DFT results

Formula	Space group	System	Theory	Remark	Result	experiment
Zn2SSe	R3m, no. 160	-	PBEsol	-	total energy with respect to the P3m1 structure -3.23 meV atom⁻¹	-
HfCo2 intermetallic	Fd-3m, no. 227	pressurized to 6 GPa	PET-OMAD-S (machine-learned potential)	without LO-TO splitting	highest optical phonon frequency at Γ 347 cm-1	-
copper cadmium zinc oxide Cu2CdZnO4	P4/mmm, no. 123	-	PBEsol	-	bulk modulus B 175 GPa	-
cesium thallium chloride CsTlCl3	Fm-3m, no. 225	(001) plane strained biaxially by -3%, remaining dimensions unchanged	PBEsol	doubtful: the gap is so narrow that the bands may be inverted	average electron effective mass 0.20 m_0	-
B2 PtAl	Pm-3m	-	PBE	-	bulk modulus B 185 GPa	-
Zn2SeTe	P3m1, no. 156	-	PBE+D3(BJ)	without LO-TO splitting	highest optical phonon frequency at Γ 215 cm-1	-
FeRu intermetallic	R-3m, no. 166	-	PET-OMat-S (machine-learned potential)	not the ground state	V/N 12.9 A^3/atom	-
wurtzite AlAs	P63mc	+1.5% biaxial strain in the (0001) plane	PBEsol	-	E_strained − E_unstrained 4.940 meV atom⁻¹; direction-averaged in-plane stress σip (positive for tension) 2.298 GPa	-
Ta2NbCN2	Cm, no. 8	-	SCAN	-	mean density of states in a window of roughly ±0.4 eV centred on EF 0.220 states/eV per atom	-
La2O2Se	P-3m1, no. 164	(0001) plane strained biaxially by -1%	PBE	-	V/N 20.6 A^3/atom	unstrained La2O2Se (P-3m1): volume = 20.44 Å³/atom (diffraction)
Cd2ZnS2Se	I-4m2	-1% biaxial strain in the (001) plane	Stillinger-Weber (force field)	-	V/N 23.6 A^3/atom	-
Mo4S5Se3	P3m1, no. 156	(0001) plane strained biaxially by -2.4%	GFN1-xTB (tight binding)	doubtful: it relaxed to a cell whose proportions differ from the given one's by over 8%	hole effective mass mh* harmonically averaged over directions 1.127 m_0; E_strained − E_unstrained 12.14 meV atom⁻¹; direction-averaged in-plane stress σip (positive for tension) -4.505 GPa	-